* half-Heusler ScPdBi: r2SCAN0 theoretical band gap 0.99 eV
* 3R-AgGaO₂, shear strain of +1.5% between the [11-20] and [0001] directions: LDA theoretical band gap 0.64 eV; vs experiment: unstrained AgGaO2 (R-3m): optical gap = 2.4 eV (powder, optical onset)
* PbSe (space group P6₃/mmc): HSE12 theoretical band gap 0.16 eV; vs experiment: PbSe (NaCl type, Fm-3m): band gap = 0.26 eV (at L)
* MgSc₂GeO₆ (space group R3): PBEsol theoretical band gap 4.36 eV